Calculated properties

formula; space group; system; method; remark; result; expt.
Li4MgN2; P63mc; -; HSE06; -; calculated least direct gap 3.56 eV; -
(001)-oriented RhIr3GaGe3 surface; Pm; -; RPBE; -; "adsorption energy of H by RPBE -0.55 eV; adsorption energy of OH by RPBE -0.17 eV; adsorption energy of H less that of OH by RPBE -0.39 eV"; -
(111)-oriented TiNi4As2 surface; P4_2/mnm; -; r2SCAN; -; surface energy 1.41 J/m2; -
Re3TcC2; P6_3/mmc; -; r2SCAN; -; net moment 0.00 μB/atom; -
Ba3HfO5; Amm2; H interstitial (H_i); the study of a defect (r²SCAN, against HSE06's band edges); -; defect's formation energy in mid-gap, under the growth that favours it 0.19 eV; -
KCdAs; P4/nmm; neutral Cd vacancy defect (Vac_Cd); r²SCAN+rVV10; -; change of the net moment by a vacancy 0.00 μB; -
IrZn; P-6m2; no spin; r2SCAN; -; energy of formation -0.22 eV/atom; -
zirconium disilicide; Cmcm; -; r2SCAN; -; volume 16.8 Å³/atom; volume = 16.71 Å³/atom (diffraction)
iron germanide; Immm; -; r2SCAN; -; lead of parallel spins over the best other order -35 meV per magnetic atom; -
SrHfN2; P4/nmm; start: r²SCAN, carriers: holes; G₀W₀@r²SCAN, with spin-orbit coupling where it matters, at 300 K; -; density-of-states mass of the holes by G0W0 0.89 mₑ; -
ZnTi2O4; P4_12_12; -; r2SCAN; -; "density 4.92 g/cm³; energy above competing phases 115 meV/atom; cohesive energy 5.91 eV/atom"; -
K2Sn2O3; P42/nnm; -; r²SCAN+rVV10; -; volume 20.7 Å³/atom; K2Sn2O3 (R-3m): volume = 21.28 Å³/atom (diffraction)
orthorhombic lanthanum orthoferrite; Pnma; -; r²SCAN+U; -; calculated band gap 2.69 eV; -
TaPtAl; F-43m; -; r2SCAN; -; bulk modulus 190 GPa; -
Zr4NbHgCdTlB8; P3m1; -; PBEsol; -; energy of formation -0.78 eV/atom; -
ErScNi; I4_1/amd; -; r2SCAN; 4f moments left out; net moment 0.00 μB/atom; -
LuCuSe2; P63mc; -; r2SCAN; -; calculated band gap 1.37 eV; -
Zn20Ge2Si18AsN39; P1; -; DD-RSH-CAM with spin-orbit coupling; -; calculated band gap 3.67 eV; -
Gd8V7O24; P-1; -; r2SCAN; -; bulk modulus 168 GPa; -
KLiMn2As2; P4/nmm; -; r2SCAN; -; volume 21.4 Å³/atom; -
Ce7Ni2O16; I4/mmm; -; r²SCAN+U; -; bulk modulus 177 GPa; -
(110)-oriented half-Heusler MgPtSb surface; F-43m; -; r2SCAN; -; surface energy 0.99 J/m2; -
Mn6ZnB6; Cmmm; -; PBEsol; the magnetic order is undecided; net moment 0.00 μB/atom; -
ZnNb4S8; P63mc; (0001) surface; the study of adsorption in HSE06 (starting from r²SCAN's structures); -; adsorption energy of H by HSE06 -0.42 eV; -
BeB2O4; I-42d; -; r2SCAN; -; calculated band gap 8.39 eV; -
K2NiF4-type CaNdAlO4; I4mm; -; r2SCAN; -; bulk modulus 176 GPa; -
ordered In0.75Al0.25As; P-43m; -; HSE06; -; "calculated least direct gap 0.96 eV; calculated band gap with spin-orbit coupling 0.84 eV; density 5.17 g/cm³; energy above competing phases 10 meV/atom"; -
AcFe9Si4; I4/mcm; -; r2SCAN; -; "shear modulus 66 GPa; Young's modulus 166 GPa"; -
La3YO6; Ibca; -; PBE0; -; net moment 0.00 μB/atom; -
Ca4Y6ZnGe6; P-31m; -; r2SCAN; -; net moment 0.00 μB/atom; -
CdBe4Te5; I-4m2; interstitial Ag; r²SCAN+rVV10; -; "binding energy of one added Ag atom -2.50 eV; volume that one added Ag atom takes up 13.2 Å³; change of the cell's net moment with one Ag atom added 1 μB"; -
Ag2Hg4Ni3F30; R-3; -; r²SCAN with spin-orbit coupling; -; band gap with spin-orbit coupling in r2SCAN 1.55 eV; -